First-principles data

Compound & Symmetry & Method & Result & observed \\
\hline
monoclinic CrS & - & LAK & spin moment of chromium 3.40 Bohr magnetons & ordered moment = 3.4 μB (monoclinic, for Cr, neutron diffraction) \\
Cr2AlC MAX phase & P63/mmc & RPBE & spin moment of chromium 0.74 Bohr magnetons; spin moment of carbon 0.03 Bohr magnetons & - \\
HgCr2Se4 & Fd-3m & vdW-DF-cx & spin moment of chromium 2.84 Bohr magnetons & ordered moment = 3 μB (for Cr, 2 K, saturation magnetization per Cr ion) \\
orthorhombic Cr₇C₃ & - & r2SCAN+rVV10 & spin moment of chromium 1.11 Bohr magnetons & - \\
CdCr₂S₄ thiospinel & - & r2SCANh & spin moment of chromium 2.85 Bohr magnetons & ordered moment = 3 μB (normal cubic spinel, single crystal, for Cr, 2 K, SQUID magnetometry) \\
anti-NiAs-type CrH & - & BLYP & spin moment of chromium 0.00 Bohr magnetons & - \\
CrP₄ & C2/c & r2SCAN0 & spin moment of chromium 1.98 Bohr magnetons & - \\
1T-CrTe₂ & - & LAK & spin moment of chromium 3.18 Bohr magnetons & - \\